CuZn₂O₃ (P6₃mc)
functional: DFT (PBE)
average volume per atom: 12.2 Å^3/atom

Co₂Ni₃Si₁₀ (R3̄m), uniaxial [0001] strain of +1.5%
functional: DFT-LDA
density of electronic states g(E) within roughly 0.4 eV on either side of the Fermi level: 0.195 states/eV per atom

dihafnium sulfide (P6₃/mmc), biaxially strained by +0.75% in the (112̄0) plane
functional: DFT (PBE)
density of electronic states g(E) within roughly 0.2 eV on either side of the Fermi level: 0.423 states/eV per atom
elastic strain energy: 1.678 meV atom⁻¹
⟨σ_∥⟩ (tension positive): 1.896 GPa

Ca2LaTaO6 (I4/m)
functional: DFT (PBE)
electron effective mass: 0.45 mₑ

ordered Cd₀.₈Hg₀.₂Te (Imm2)
functional: DFT-LDA
theoretical E_gap: 0.37 eV
experiment: Cd0.8Hg0.2Te (alloy, F-43m): band gap = 1.05 eV (300 K, optical transmission)

Ge₂PBr, sheet, in-plane ε_xx = ε_yy = -2.4%
functional: DFT-LDA
ionization potential (IP): 5.77 eV

lithium hydrosulfide (Pcca)
functional: DFT (PBE)
average volume per atom: 16.0 Å^3/atom
experiment: LiHS (Ama2): volume = 15.90 Å³/atom (diffraction)

Ga₃P₂As (P3m1)
functional: DFT (PBE)
average volume per atom: 21.8 Å^3/atom

Pd₂Cu₃ (P4/mmm), under +1.12% shear between [110] and [001]
functional: DFT-LDA
elastic strain energy: 0.567 meV atom⁻¹
shear stress σ_s: 1.293 GPa

akimotoite (MgSiO3) (R-3), -3% biaxial strain in the (0001) plane
functional: DFT (PBE)
elastic strain energy: 28.37 meV atom⁻¹
⟨σ_∥⟩ (tension positive): -17.51 GPa

cubic perovskite strontium cobaltite (Pm3̄m), biaxially strained by +1% in the (111) plane
functional: DFT (PBEsol)
magnetic moment per atom: 0.50 μ_B/atom
experiment: unstrained SrCoO3 (cubic perovskite, Pm-3m): saturation moment per atom = 0.5 μB

titanium dioxide-II (Pbcn)
functional: DFT-LDA
average volume per atom: 9.9 Å^3/atom
experiment: TiO2 (P42/mnm): volume = 10.41 Å³/atom (diffraction)

Ti2NbMoAl12 (Pmmm)
functional: PET-OMAD-S (machine-learned potential)
formation energy per atom: -0.38 eV atom⁻¹

ordered AlP₀.₅Sb₀.₅ (R3m)
functional: DFT (PBEsol)
theoretical min. direct gap: 0.399 eV

AgPd₆AuSn₄ (P3̄m1), pressurized to 6 GPa
functional: r2SCAN meta-GGA
remark: doubtful
density of electronic states g(E) within roughly 0.4 eV on either side of the Fermi level: 0.302 states/eV per atom

Ta₃Nb₃C₂S₄ (P3̄m1)
functional: MACE-MPA-0 (machine-learned potential)
C44: 16.84 GPa
VRH Poisson's ratio: 0.387
longitudinal acoustic velocity (polycrystalline average): 4.984 km s⁻¹
v_t (polycrystal): 2.137 km s⁻¹
elastic Debye temperature θ_D: 294.7 K